With HSE, we obtain for SrZrSe$_{3}$ (Pnma) a calculated bandgap of 0.90 eV.
With HSE, we obtain for Cs2CeCl6(0001) (P-3m1) (film 18.0 angstroms in thickness) a valence band maximum below the vacuum level of 7.85 eV.
With r²SCAN, we obtain for the (010) surface of Ti2Ni2GeSi (Pmc21) (21.1 Å film) a surface energy per unit area of 2.47 J/m^2.
Calculations on a neutral vacancy on the In sublattice (V$_\text{In}$) (site 2 of 6) in In$_{6}$SSe$_{8}$ (Cm) (45-atom host supercell) with r2SCAN+D3(BJ) (remark: doubtful: the cells may differ in a second way, such as a distortion that only some of them made, so their differences needn't come from the stated change) yield a calculated largest gap near E$_{F}$ of 0.757 eV and a calculated highest occupied to lowest unoccupied eigenvalue gap of 0.000 eV.
Calculations on a neutral Li interstitial (Li$_\text{i}$) in Ga$_{2}$NP (Cm) (24-atom cell, chemical potentials of the pure elements) with BEEF-vdW (remark: doubtful: it includes the strain energy of another functional's geometry) yield a formation energy of 0.61 eV.
With r²SCAN, we obtain for the (100) surface of Ga4AlN3P2 (C2) (15.4 Å film) a valence band maximum below the vacuum level of 5.61 eV.
Calculations on tetragonal ZnV$_{2}$O$_{4}$ with HSE (remark: not the ground state) yield a maximum local spin moment of 1.660 μB. In experiments on ZnV2O4 (I41/amd), the ordered moment is 0.65 μB (for V, 1.8 K, neutron powder diffraction).
With GGA-PBEsol, we obtain for MgSnBi2 (I-42d) (remark: doubtful: the k-points may have missed a band edge, or a crossing of bands) a calculated highest occupied to lowest unoccupied eigenvalue gap of 0.018 eV.